First-principles data

Q: What does PBEsol give for rock-salt HfN [Fm-3m] (remark: doubtful)?
A: The Hill-averaged Young's modulus is 433.8 GPa, the second-order elastic constant C<sub>11</sub> is 655.1 GPa, the Hill-averaged Poisson ratio is 0.254 and the polycrystalline P-wave velocity is 6.093 km/s.
When it is measured, the Young's modulus is 420 GPa (ceramic, 298 K, stoichiometric, porosity unknown), the C11 is 679 GPa (295 K, neutron scattering) and the Poisson's ratio is 0.25 (cubic).

Task: estimate the PBEsol result for LiZnP [F-43m] (remark: doubtful: the result may have an error that comes from the set-up or the analysis).
Answer: Hill-averaged Young's modulus 123.0 GPa, second-order elastic constant C<sub>11</sub> 117.5 GPa, second-order elastic constant C<sub>12</sub> 19.56 GPa, Hill-averaged Poisson ratio 0.107, polycrystalline P-wave velocity 5.785 km/s and Debye temperature (elastic) 504.9 K